First-principles data

Within PBE, IrPd₃ (Pm-3m, #221) is found to have a lowest zone-center optical phonon frequency (negative if imaginary) of 132.1 cm⁻¹.
TiTa (R-3m) was studied in PBEsol, where its formation enthalpy equals 0.2 eV atom⁻¹.
Within r2SCAN, rock-salt GeC (Fm-3m, #225) is found to have a near-Fermi-level density of states (DOS, window half-width ≈ 0.2 eV) of 0.394 states/eV per atom, an avg. Fermi velocity v_F of 7.134 10⁵ m/s and an energy per atom referenced to the R3m structure of 925.9 meV per atom.
Within vdW-DF-cx, CrLaGe₃ (P6₃/mmc, #194) is found to have a near-Fermi-level density of states (DOS, window half-width ≈ 0.2 eV) of 0.389 states/eV per atom, a spin polarisation near the Fermi level of -37.56 % and a max. atomic spin moment m_s of 1.535 Bohr magnetons. In the lab, it shows an ordered moment of 1.25 μB (hexagonal BaNiO3-type, for Cr).